Calculated properties

- AgHV2O6 (space group R3, No. 146): DFT-PBE harmonic average of the effective mass of holes over crystal directions 1.679 m0
- Ni2CoSi6 (space group Immm, No. 71): DFT (LDA) (remark: doubtful: it includes the strain energy of another functional's geometry) enthalpy of formation -0.54 eV atom⁻¹
- hexagonal cadmium telluride (space group P63mc, No. 186), (0001) plane strained biaxially by +0.8%: WC cell volume per atom 34.8 Å^3/atom [measured: unstrained CdTe (F-43m): volume = 34.01 Å³/atom (diffraction)]
- BaTiO3 (space group Amm2), at 9 GPa: SevenNet-l3i5+D3(BJ) (machine-learned potential) cell volume per atom 12.3 Å^3/atom [measured: BaTiO3 (Amm2) at ambient pressure: volume = 12.87 Å³/atom (diffraction)]
- magnesium gallate (space group R3m, No. 160): MACE-MPA-0 (machine-learned potential) cell volume per atom 10.6 Å^3/atom
- tantalum ditelluride (space group Pa-3, No. 205): PET-OMat-S (machine-learned potential) cell volume per atom 27.4 Å^3/atom [measured: TaTe2 (C2/m): volume = 26.32 Å³/atom (diffraction)]
- PtZr3S8 (space group R-3m, No. 166), under biaxial strain of -3% in the (11-20) plane, other dimensions fixed: DFT-PBE E(ε) − E(0) 12.94 meV atom⁻¹, avg. in-plane stress (+ = tension) -3.146 GPa
- ordered Sn0.2Si0.8C (space group P3m1, No. 156), -1% uniaxial strain parallel to [1-100]: DFT-PBE lattice parameter a 3.175 Å, lattice parameter c 13.17 Å, crystallographic density D_x 4.178 g cm⁻³, mean nearest-neighbour (NN) spacing 1.913 Å, minimum first-shell distance around C 1.854 Å, d_max from C to its first coordination shell 2.061 Å
- V2TiWO8 (space group P2/m, No. 10), 4 GPa: DFT-PBEsol average DOS within approximately ±0.4 eV of the Fermi level 0.450 states/eV per atom, electron spin polarization in an energy window around E_F 77.14 %, largest atomic spin magnetic moment 1.541 μB
- InGaP2 (space group P3m1): DFT-PBEsol enthalpy of formation -0.26 eV atom⁻¹
- CoPdNi2Ge4 (space group Pm): PET-OMat-S (machine-learned potential) bulk modulus 138 GPa
- Fe16Zr6Si7 (space group Fm-3m, No. 225): DFT-PBE lattice parameter a 11.44 Å [measured: a = 11.53 Å (polycrystal, X-ray powder diffraction)]
- Zr5TiN6 (space group P-6m2, No. 187): PET-OMAD-S (machine-learned potential) enthalpy of formation -1.90 eV atom⁻¹
- TaMo3 (space group Cmmm): DFT-PBEsol crystallographic density D_x 12.27 g cm⁻³, mean nearest-neighbour (NN) spacing 2.703 Å, lattice parameter a 3.164 Å, b 4.508 Å, lattice parameter c 8.897 Å, avg. NN distance at the Mo site (8 neighbors) 2.735 Å
- FeRhPdNi (space group Pmmm): SevenNet-0 (machine-learned potential) (remark: doubtful: it relaxed to a cell whose proportions differ from the given one's by over 8%) enthalpy of formation -0.01 eV atom⁻¹
- BSnN2Cl (space group I-4m2, No. 119): DFT-PBEsol (remark: doubtful) harmonic average of the effective mass of holes over crystal directions 0.986 m0